Calculated properties

Formula	Symmetry	System	Functional	Remark	Result	experimental value
manganese boride Mn3B4	Immm	-	GGA-PBEsol	-	volume per atom 7.7 Å³ per atom	volume 8.24 Å³/atom (diffraction)
CuAlSnSe4	Imma	-	MACE-MPA-0 (machine-learned potential)	without LO-TO splitting	highest-frequency Γ mode without LO–TO splitting 279 cm^-1	-
Cu2MgSnSTe3	Cm	-	HSE	doubtful: it includes the strain energy of another functional's geometry	heat of formation -0.49 eV atom⁻¹	-
Pb4MnSe2Te3	I4mm	+2.4% biaxial strain in the (001) plane, other dimensions held	HSE	not the ground state	maximum local spin moment 4.665 μ_B; strain energy per atom 12.05 meV per atom; avg. in-plane stress (+ = tension) 2.406 GPa	-
hafnium selenide Hf4Se	Pm-3m	-	r²SCAN	-	volume per atom 23.5 Å³ per atom	-
CaCu4P2	Cmmm	-	r²SCAN	-	electronic DOS in a window of about ±0.2 eV centered on the Fermi energy 0.264 states/eV per atom	-
rubidium tin oxide Rb2Sn2O3	R-3m	+1.2% shear strain between [1-100] and [0001]	PBE0@PBE	-	computed VBM–CBM gap 2.33 eV	-
potassium manganese sulfide K2MnS2	Ibam	-1.5% uniaxial strain along [100]	r²SCAN	-	longest S–neighbour distance in the first coordination sphere 2.438 angstrom; mean lateral strain ε_lat 0.512 %	-
ordered HfPdSi0.5Ge1.5	Amm2	-	mBEEF	-	electronic DOS in a window of about ±0.2 eV centered on the Fermi energy 0.262 states/eV per atom	-
Cs3RhF6	C2/m	+2% uniaxial strain along [010], other dimensions held	r²SCAN	doubtful	electron effective mass m* 2.34 m_e	-
CsCdCl2Br	P4/mmm	-	HSE	-	bulk modulus B 31 GPa	-
ordered Cd0.5Hg0.5BeSe2	I-42m	-	TPSS	-	electron effective mass m* 0.13 m_e	-
MgZr3Ir2NiIn2	Amm2	-	r2SCAN+rVV10	-	volume per atom 18.1 Å³ per atom	-
intermetallic MoRu8	I4/mmm	-	GGA-PBEsol	-	electronic DOS in a window of about ±0.2 eV centered on the Fermi energy 1.071 states/eV per atom; G_Hill 180.9 GPa; Young's modulus (Voigt–Reuss–Hill average) 459.6 GPa; stiffness matrix element C11 617.3 GPa; stiffness matrix element C12 125.5 GPa; stiffness matrix element C13 256.6 GPa	-
SiGe	P63mc	-	MACE-MPA-0 (machine-learned potential)	-	stiffness matrix element C44 39.23 GPa; ν_VRH 0.257; Vickers hardness (empirical model) 6.630 GPa; speed of sound (longitudinal, polycrystalline) 5.908 km s⁻¹; polycrystalline transverse sound velocity 3.381 km s⁻¹; Debye temperature from elastic wave velocities 400.5 K	-
barium copper bromide Ba2CuBr6	I4/mmm	-	GGA-PBEsol	-	volume per atom 28.7 Å³ per atom	-